Calculated properties

r2SCAN+rVV10 run on Ca2Au10Bi3 [R3m] finished: formation energy from the elements = -0.3 eV atom⁻¹
PBEsol run on Tm3Fe2Ge3 [Cmcm] finished: formation energy from the elements = -0.7 eV atom⁻¹
r²SCAN run on KNaLaNbO5 [P4/nmm] finished: formation energy from the elements = -2.9 eV atom⁻¹
r2SCAN+rVV10 run on Ho3GaS6 [Cmc21] finished: formation energy from the elements = -2.0 eV atom⁻¹
r²SCAN run on CaCd2 [Imma] finished: formation energy from the elements = -0.4 eV atom⁻¹
r2SCAN+rVV10 run on WNi8 [I4/mmm] finished: formation energy from the elements = 0.0 eV atom⁻¹
r²SCAN run on Zr9TiIn2 [Pmmm] finished: formation energy from the elements = -0.2 eV atom⁻¹
r²SCAN run on Cu3N [Pm-3m] finished: formation energy from the elements = 0.2 eV atom⁻¹ [measured: formation enthalpy 75 kJ/mol (298 K)]
r2SCAN+rVV10 run on Hg2BeTe3 [Cc] finished: formation energy from the elements = -0.2 eV atom⁻¹
r²SCAN run on V7Co [Im-3m] finished: formation energy from the elements = -0.1 eV atom⁻¹
r2SCAN+rVV10 run on Cd2SnSiAs4 [I-4] finished: formation energy from the elements = -0.2 eV atom⁻¹
r²SCAN run on CuMgO2 [Cmme] finished: formation energy from the elements = -1.8 eV atom⁻¹
r²SCAN run on Sr3Cu2Si3 [Cmcm] finished: formation energy from the elements = -0.4 eV atom⁻¹
r²SCAN run on MgBe2Te3 [Cc] finished: formation energy from the elements = -0.6 eV atom⁻¹
r²SCAN run on CrB-type SrGe finished: formation energy from the elements = -0.7 eV atom⁻¹
r2SCAN+rVV10 run on BaCdSbH [P4/nmm] finished: formation energy from the elements = -0.7 eV atom⁻¹
r²SCAN run on Sc3RuC4 [Immm] finished: formation energy from the elements = -0.6 eV atom⁻¹
r2SCAN+rVV10 run on LaZnSbO [P4/nmm] finished: formation energy from the elements = -2.0 eV atom⁻¹
r²SCAN run on Sc4CdZn3 [P4/mmm] finished: formation energy from the elements = -0.4 eV atom⁻¹
r2SCAN+U run on LiCrTiO4 [Imma] finished: formation energy from the elements = -2.8 eV atom⁻¹
r2SCAN+rVV10 run on orthorhombic SiAs2 [Pbam] finished: formation energy from the elements = -0.1 eV atom⁻¹ [measured: formation enthalpy -11.1 kJ/mol, or -0.03835 eV/atom (298 K, direct synthesis drop calorimetry)]
revTPSS run on CoIn3 [P42/mnm] finished: formation energy from the elements = 0.0 eV atom⁻¹
r2SCANh run on wurtzite-stannite Cu2CdGeS4 [Pmn21] finished: formation energy from the elements = -0.6 eV atom⁻¹
r²SCAN run on TmAl2Ge2 [P-3m1] finished: formation energy from the elements = -0.5 eV atom⁻¹
r2SCAN+rVV10 run on double perovskite LiBa2ReO6 finished: formation energy from the elements = -2.7 eV atom⁻¹
r²SCAN run on NbGa3 [I4/mmm] finished: formation energy from the elements = -0.3 eV atom⁻¹
r²SCAN run on Sc2InAl [P4/mmm] finished: formation energy from the elements = -0.5 eV atom⁻¹
r2SCANh run on Tl3TaO4 [P63/m] finished: formation energy from the elements = -1.8 eV atom⁻¹
r2SCANh run on AgAl3As2Te2 [P-4m2] finished: formation energy from the elements = -0.5 eV atom⁻¹
r2SCAN+U run on monoclinic FeAsO4 [P21/c] finished: formation energy from the elements = -1.5 eV atom⁻¹ [measured: formation enthalpy -899 kJ/mol (298.15 K, calorimetry)]
r2SCAN+rVV10 run on Na2SeO4 [P21/c] finished: formation energy from the elements = -1.3 eV atom⁻¹ [measured: Na2SeO4 (Fddd): formation enthalpy -1076.5 kJ/mol, or -1.5939 eV/atom (298.15 K)]
HSE06+D3 run on Nd2GeBr2 [P-3m1] finished: formation energy from the elements = -1.7 eV atom⁻¹